First-principles data

- lithium orthothiostannate [I-4, No. 82]: r²SCAN V/N 21.3 A^3/atom
- vanadium dihydride [P6_3/mmc, No. 194]: r²SCAN V/N 6.3 A^3/atom; vs lab value: VH2 (Fm-3m): volume = 6.49 Å³/atom (diffraction)
- Li2NiF5 (lithium nickel fluoride) [P-1, No. 2]: r²SCAN+U V/N 10.3 A^3/atom
- Sr2Rh3CuP4 (strontium rhodium copper phosphide) [P-4m2, No. 115]: r²SCAN V/N 18.4 A^3/atom
- AgRuF7 (silver ruthenium fluoride) [C2/c, No. 15]: r²SCAN V/N 16.3 A^3/atom; vs lab value: AgRuF7 (P21/c): volume = 14.41 Å³/atom (diffraction)
- Ba2N [P-3m1]: r²SCAN+rVV10 V/N 34.6 A^3/atom; vs lab value: Ba2N (R-3m): volume = 35.03 Å³/atom (293 K, diffraction)
- AgReS4 (silver rhenium sulfide) [I222, No. 23]: r²SCAN+rVV10 V/N 24.4 A^3/atom
- RbNiWCl6 (rubidium nickel tungsten chloride) [Pmma, No. 51]: r²SCAN+U+rVV10 V/N 28.5 A^3/atom
- aluminium oxyfluoride [Pnma, No. 62]: HSE V/N 10.1 A^3/atom
- (N2O)(Br2) [P21]: r²SCAN+rVV10 V/N 22.6 A^3/atom
- Bi3F2HO4 [P1, No. 1], non-spin-polarized: r²SCAN V/N 16.4 A^3/atom
- Br2InRe3Se4 [C2/m, No. 12]: r²SCAN+rVV10 V/N 24.7 A^3/atom